LaNdO<sub>3</sub> (P3m1), -1% isotropic strain within the (0001) plane by PBE -> magnetic moment 0.6 μB per atom
Ag<sub>3</sub>CuCl<sub>2</sub>Br<sub>2</sub> (R-3m), at 3 GPa by PBEsol (remark: doubtful: the gap is so narrow that the bands may be crossed or inverted) -> computed band gap 0.0 eV
cadmium selenide (CdSe) (Fm-3m) by SevenNet-l3i5 (machine-learned potential) -> bulk modulus 65 GPa; vs measured: bulk modulus 74 GPa (6-coordinate, high-pressure phase)
ordered Hf<sub>0.25</sub>Zr<sub>0.75</sub>Si (Pm) by PBEsol (remark: doubtful: it includes the strain energy of another functional's geometry) -> formation energy -1.0 eV per atom
β-quartz silica, uniaxial strain ∥ [1-100]: +3% by BKS (force field) -> volume 14 Å³ per atom; vs measured: unstrained SiO2 (P6222): volume 13.23 Å³/atom (diffraction)
ZrTaCN (R3m), +3% isotropic strain within the (0001) plane by PET-OMat-S (machine-learned potential) -> energy relative to the unstrained cell 29.95 meV/atom, mean in-plane stress, positive in tension 13.23 GPa
ordered PbSnSe<sub>1.5</sub>S<sub>0.5</sub> (I4/mmm), at 2 GPa by r²SCAN+rVV10 -> computed band gap 0.0 eV
La<sub>2</sub>NiZnS<sub>6</sub> (R-3), at 4 GPa by BLYP -> density of states at the Fermi level 0.403 states/eV per atom
chromium disilicide (CrSi<sub>2</sub>) (I4/mmm) by PET-OMat-S (machine-learned potential) -> shear modulus (Hill average) 161.6 GPa, Young's modulus (Hill average) 380.4 GPa, energy relative to the P6422 structure -29.96 meV/atom, Poisson's ratio (Hill average) 0.177, longitudinal speed of sound in a polycrystal 9.072 km/s, transverse speed of sound in a polycrystal 5.683 km/s; vs measured: CrSi2 (P6222): shear modulus 147 GPa, Young's modulus 354.6 GPa, Poisson's ratio 0.16 (single crystal)
SnZrS<sub>2</sub>Te<sub>2</sub>, two-dimensional crystal by r2SCAN -> density of states within about 0.2 eV of the Fermi level 0.265 states/eV per atom
CuIr (P-3m1) by vdW-DF-cx -> density of states within about 0.2 eV of the Fermi level 0.787 states/eV per atom
BaSr<sub>2</sub>Ti<sub>3</sub>O<sub>9</sub> (P4/mmm), uniaxial strain ∥ [110]: +3% by rigid-ion Morse (force field) -> volume 13 Å³ per atom
aluminum oxide (Al<sub>2</sub>O<sub>3</sub>) (R-3) by PBEsol -> hole mass (harmonic mean over directions) 1.843 m_e
TaCo<sub>2</sub>Al (P4/mmm) by PW91 -> density of states within about 0.2 eV of the Fermi level 0.843 states/eV per atom, mean Fermi velocity 2.701 10⁵ m/s
ordered Hf<sub>0.5</sub>Ti<sub>0.5</sub>N (P-6m2) by PBEsol -> density of states within about 0.2 eV of the Fermi level 0.630 states/eV per atom, mean Fermi velocity 2.898 10⁵ m/s, spin polarisation near the Fermi level 13.07 %, largest spin moment on one atom 0.399 μB
Cd<sub>2</sub>ZnSeTe<sub>2</sub> (Imm2), +1% isotropic strain within the (100) plane by r2SCAN -> hole mass (harmonic mean over directions) 0.211 m_e, energy relative to the unstrained cell 1.360 meV/atom, mean in-plane stress, positive in tension 0.807 GPa
KBeSb (P6<sub>3</sub>/mmc) by PBEsol -> density 3.470 g/cm³, mean distance to the nearest neighbour 2.815 Å, lattice constant a 4.193 Å, lattice constant c 10.68 Å, mean distance from the K site to its 14 nearest neighbours 3.688 Å
PtAu (P-6m2) by PBE -> volume 17 Å³ per atom
CdHgSSe (R3m) by Stillinger-Weber (force field) -> lowest optical phonon at the zone centre (negative if imaginary) 67.85 cm⁻¹
ordered Sn<sub>0.5</sub>Si<sub>0.5</sub>O<sub>2</sub> (Cmmm), shear strain of +2.25% between the [001] and [010] directions by rev-vdW-DF2 -> computed band gap 1.6 eV
NbMoN<sub>2</sub> (P-6m2) by PBE -> elastic constant C13 195.6 GPa, elastic constant C33 714.8 GPa, elastic constant C44 154.5 GPa
YCrAsS (P4/nmm) by PBEsol -> magnetic moment 0.0 μB per atom
PtNi<sub>3</sub>GeSi<sub>3</sub> (Pm), uniaxial strain ∥ [100]: +1% by PBEsol -> longest distance from Ni to its first shell of neighbours 2.801 Å, mean transverse strain -0.390 %
ordered Rb<sub>0.6</sub>Na<sub>0.4</sub>Br (I4/mmm) by PBE+D3(BJ) -> volume 36 Å³ per atom